crystal & space group & functional & remark & cell volume per atom [Å^3/atom] & measured \\
\hline
Zr4AsSe5 & C2/m & SevenNet-0 (machine-learned potential) & - & 24 & - \\
Mn3VTa2 & P6_3/mmc & GGA-PBEsol & - & 13 & - \\
ε-Ti2N & P42/mnm & PET-OMAD-S (machine-learned potential) & - & 12 & volume = 12.37 Å³/atom (diffraction) \\
InPt2La2 & P4/mbm & PET-MAD-S 1.6 (machine-learned potential) & - & 25 & - \\
C54-titanium disilicide & - & GGA-PBEsol & - & 14 & volume = 14.14 Å³/atom (diffraction) \\
AuCsSe3 & C2/c & PET-OMat-S+D3(BJ) (machine-learned potential) & - & 31 & volume = 31.67 Å³/atom (diffraction) \\
Rb6TeSe5 & P31m & r²SCAN & - & 41 & - \\
Sn3Be4Li8Ge & P-43m & HSE06 & - & 14 & - \\
Hf2KCsTe4 & Pm & HSE06 & - & 33 & - \\
Sc5GeS5 & C2/m & PET-OMAD-S (machine-learned potential) & - & 19 & - \\
CoFe4Mn3 & Pmm2 & r²SCAN & doubtful: the cell isn't fully relaxed & 13 & - \\
RbNaMgO2 & C2/c & r²SCAN+D3(BJ) & - & 16 & - \\
HgAu2SiSTeSe2 & Cm & optPBE-vdW & doubtful: it relaxed to a cell whose proportions differ from the given one's by over 8% & 27 & - \\
CaIr2B2 & Fddd & r²SCAN & - & 15 & volume = 14.59 Å³/atom (diffraction) \\
Ir5VNb4 & P4/mmm & r²SCAN & - & 15 & - \\
MnFeSnF6 & C2 & GGA-PBEsol & - & 15 & - \\
Pt8Ta & I4/mmm & PET-OMat-S (machine-learned potential) & - & 16 & - \\
CrInScO6 & Fmm2 & r²SCAN & - & 12 & - \\
Zn2SnGeO6 & R3 & LDA & - & 10 & - \\
LiNbO3-type magnesium titanium trioxide & - & GGA-PBEsol & - & 10 & MgTiO3 (R-3): volume = 10.26 Å³/atom (diffraction) \\
GaIn4Hf2 & P4/mbm & PET-OMAD-S (machine-learned potential) & - & 22 & - \\
AuCaSrAsO6 & Cm & HSE06 & - & 13 & - \\
WN (tungsten mononitride) & Cmcm & r²SCAN & - & 10 & WN (P-6m2): volume = 10.23 Å³/atom (diffraction) \\
SnIn2GeO7 & Cm & HSE06 & - & 14 & - \\